First-principles data

Crystal	Space group	Case	Theory	Remark	Result	expt.
copper chromium disulfide(112̄0) surface	R3m	5.2 Å film	DFT-LDA	-	net magnetic moment μ 0.75 Bohr magnetons per atom	-
AlCuTi₂	P4/mmm	-	DFT (PBEsol)	-	elastic stiffness c33 173.1 GPa; elastic stiffness c44 101.5 GPa; ν_VRH 0.308	-
GeSi₂N₄(010) surface	P2₁/m	7.4 Å film	PBEsol+D3	-	CBM depth below vacuum 4.76 eV	-
ZrTiO4	Pmn21	(100) surface, 5.8 Å film	DFT (r2SCAN)	-	ionization potential 7.82 eV	-
Sn₃Zr₃N₈	R3̄m	neutral N vacancy defect (next to 3 Sn and 1 Zr), 28-atom cell	DFT (r2SCAN)	-	average outward movement of the atoms coordinating the defect site -0.030 angstrom; greatest distance moved by any host atom 0.077 angstrom	-
ZnCd2Mn3Te6	P312	-	SevenNet-l3i5 (machine-learned potential)	not the ground state; doubtful: the cell and its end members may not have kept one structure	mixing energy relative to CdMnTe₂ and ZnMnTe₂ in the P312 structure 17.06 meV atom⁻¹	-
Sc2AlN3	C2/m	(100) surface, 9.2 Å film	DFT-LDA	-	CBM depth below vacuum 3.72 eV	-
Mo₃W₂(100) surface	C2/m	3.5 Å film	DFT (PBEsol)	-	E_surf 3.46 J m⁻²	-
CuInSe2	P3m1	-	PET-MAD-S 1.6 (machine-learned potential)	without LO-TO splitting	highest Γ-point phonon frequency 235 cm⁻¹	CuInSe2 (I-42d): highest zone-centre phonon 212 cm⁻¹ (unpolarised far-infrared reflectivity)
HfTiO4	C2/m	neutral O vacancy (site 2 of 4), 36-atom cell, from the pure elements	WC	doubtful: it includes the strain energy of another functional's geometry	formation energy 6.01 eV	-
GeSi₃	C2	neutral Si on the Ge site, 24-atom cell	DFT (PBEsol)	-	calculated energy gap between occupied and unoccupied states 0.037 eV	-
HfTi2N3	I4/mmm	neutral Hf vacancy, 30-atom cell, from the pure elements	PET-OMat-S (machine-learned potential)	-	formation energy 3.14 eV	-
GaIn₂Se₄	P3m1	sheet, 2 layers	optB88-vdW	-	density of states within about 0.2 eV of the Fermi energy 0.433 states/eV per atom	-
SnCuO2	P4mm	-	DFT-LDA	-	mean Fermi velocity ⟨vF⟩ 3.331 10⁵ m/s	-
TiSiC₂	P6₃mc	-	DFT (PBE)	-	lattice parameter a 3.192 angstrom; unit-cell edge length c 10.72 angstrom; theoretical density 3.510 g/cc; average nearest-neighbor distance ⟨dNN⟩ 1.940 angstrom; shortest interatomic distance d_min 1.912 angstrom	-
PtSeTe	P3m1	As replacing Se, 1 in 9	PBE+D3(BJ)	-	lattice parameter a 3.921 angstrom; unit-cell edge length c 4.888 angstrom; average of the 3 shortest interatomic distances from the doping site 2.558 angstrom; ΔV/V (per-atom volumes) -0.363 %	-
La3Y3Nb2O14	C2	-	DFT (PBE)	doubtful: it includes the strain energy of another functional's geometry	mixing energy relative to La₃NbO₇ and Y₃NbO₇ in the Cmcm structure 4.448 meV atom⁻¹	-
NbAl	P-6m2	(11-20) surface, 5.9 Å film	DFT (PBE)	-	calculated electronic band gap 0.00 eV	-
SnGe	P3m1	-	optB88-vdW	-	density of states within about 0.4 eV of the Fermi energy 0.155 states/eV per atom	-
Bi2Sb2Se3Te2S	Pm	-	PBEsol+D3(BJ)	-	calculated electronic band gap 0.24 eV	-
Zn₂SeTe	P3m1	neutral Te vacancy defect (site 2 of 2), 32-atom cell, from the pure elements	DFT (PBE)	-	formation energy 2.78 eV	-
3C-silicon carbide(110) surface	-	10.8 Å film, hydrogen-capped	DFT (PBEsol)	-	surface formation energy with respect to the bulk and H₂ molecules -0.037 J m⁻²	-
corundum-type indium oxide(0001) surface	R3̄c	4.8 Å film	HSE06@PBE	-	ionization potential 6.75 eV	In2O3 (Ia-3): ionisation energy 8.15 eV
Mg3P2	Ia-3	neutral P vacancy (site 2 of 2), 40-atom cell	DFT (r2SCAN)	-	net magnetic moment of the simulation cell (spin only) 0.919 μ_B; maximum local spin moment 0.030 μ_B	-